Simulation summary

LDA predicts that AlScO$_{3}$ (R3c) (P = 2 GPa) has a volume of 9.3 Å³/atom. In experiments on AlScO3 (Pnma) at ambient pressure, the volume is 9.30 Å³/atom (283 K, diffraction).